Crystal & Symmetry & Case & Functional & Remark & Result & expt. \\
\hline
Co$_{8}$Ge & R-3 & - & DFT-r2SCAN & - & K$_{0}$ 189 GPa & - \\
InB & P21 & - & DFT-r2SCAN & - & heat of formation 0.1 eV atom⁻¹ & - \\
Co$_{4}$Rh$_{5}$Pt & Amm2 & - & DFT-PBEsol & - & mean atomic volume 13 A^3/atom & - \\
BaCrMoTe4 & P1 & - & DFT-r2SCAN & - & mean atomic volume 32 A^3/atom & - \\
Ag$_{2}$ZrGa & Cmcm & - & DFT-r2SCAN & - & heat of formation -0.3 eV atom⁻¹ & - \\
Ho$_{3}$Ru$_{3}$InGa$_{8}$ & Pm-3m & - & DFT-r2SCAN & - & mean atomic volume 17 A^3/atom & - \\
SiBPO6 & Fdd2 & - & r²SCAN0 & - & heat of formation -2.7 eV atom⁻¹ & - \\
HfNbFe$_{3}$Rh & P6$_{3}$mc & - & DFT-r2SCAN & - & net magnetic moment μ 0.0 μ_B/atom & - \\
MgScHfTiO6 & R3 & (11-23) surface & DFT-r2SCAN & may be polar & E$_{surf}$ 1.6 J/m^2 & - \\
NaLaFeO4 & P4/nmm & - & r²SCAN+U & - & heat of formation -2.3 eV atom⁻¹ & - \\
TlLaCu6O8 & Fm-3m & - & r²SCAN+U & - & net magnetic moment μ 0.0 μ_B/atom & - \\
Pt2MnGa & I4/mmm & - & DFT-r2SCAN & - & heat of formation -0.7 eV atom⁻¹ & - \\
ScTh2N3Se & R3m & - & DFT-r2SCAN & - & mean atomic volume 18 A^3/atom & - \\
BaTm$_{2}$O$_{4}$ & Pnma & - & DFT-r2SCAN & 4f moments left out & net magnetic moment μ 0.0 μ_B/atom & - \\
CoO2 & I-42d & - & r²SCAN+U & - & mean atomic volume 19 A^3/atom & CoO2 (Cm): volume 10.12 Å³/atom (diffraction) \\
Nb$_{3}$Ge$_{5}$ & P-4n2 & - & DFT-r2SCAN & - & density 7.53 g/cc; E$_{compound}$ − E$_{competing}$ phases 143 meV atom⁻¹; E$_{coh}$ per atom 5.05 eV atom⁻¹; Fermi-level density of states 0.39 per eV per atom & - \\